Calculated properties

[r2SCAN0] ScNbO4 in P-4m2, #115: calculated band gap = 4.39 eV [measured: ScNbO4 (P2/c): optical gap 4.8 eV (from a fit with excitons, not a Tauc plot, at room temperature, by diffuse reflectance, on a powder)]
[PW91] PtNi3Ge4 in Pm (remark: doubtful: it includes the strain energy of another functional's geometry): formation energy = -0.29 eV/atom
[PBE+D3(BJ)] VSn2S3Se3 in P3m1, -3.6% uniaxial strain along [1-100]: lattice constant a = 3.531 Å, lattice constant c = 17.67 Å, density = 5.287 g/cm³, mean distance to the nearest neighbour = 2.536 Å, shortest distance from S to its first shell of neighbours = 2.530 Å, longest distance from S to its first shell of neighbours = 2.573 Å
[GFN1-xTB (tight binding)] SnGeC14 in P-4m2, #115: calculated smallest direct gap = 3.692 eV
[MACE-MPA-0+D3(BJ) (machine-learned potential)] Cs2Zn3N2O in P6/mmm, #191: volume = 28.4 Å³/atom
[GGA-PBEsol] Lu2O3 in P-4m2, #115, with the lattice vectors of Gd2O3: calculated band gap = 1.19 eV [measured: unstrained Lu2O3 (Ia-3): band gap 5.5 eV]
[r2SCAN+rVV10] ZnSiN2 in R3m, #160, -3% isotropic strain within the (10-10) plane: calculated smallest direct gap = 1.109 eV
[r²SCAN] Cd2TeS in P-4m2, #115: volume = 30.1 Å³/atom
[LDA] MgCl2 in R-3m, #166, with the lattice vectors of FeCl2: calculated smallest direct gap = 6.075 eV [measured: unstrained MgCl2 (R-3m): band gap 9.2 eV]
[GGA-PBE] CaPbSe2 in P4/mmm, #123: volume = 28.4 Å³/atom
[MACE-MPA-0+D3(BJ) (machine-learned potential)] W2Mo2S7Se in Pm, -1.5% biaxial strain in the (001) plane, other dimensions held: energy relative to the unstrained cell = 8.937 meV/atom, mean in-plane stress, positive in tension = -5.528 GPa
[GGA-PBEsol] 4H-Si in P6_3/mmc, #194, +3% isotropic strain within the (11-20) plane: strain normal to the (11-20) plane = -1.346 %
[HSE03] InGaTe2 in P3m1: calculated smallest direct gap = 0.573 eV
[EAM (force field)] CoFe in P-6m2: volume = 11.3 Å³/atom [measured: CoFe (Pm-3m): volume 11.66 Å³/atom (diffraction)]
[GW (G0W0@PBE)] HfTiO4 in P-4m2, #115: calculated smallest direct gap = 3.890 eV
[GGA-PBE] MoPdGe in P4/nmm, #129: formation energy = -0.10 eV/atom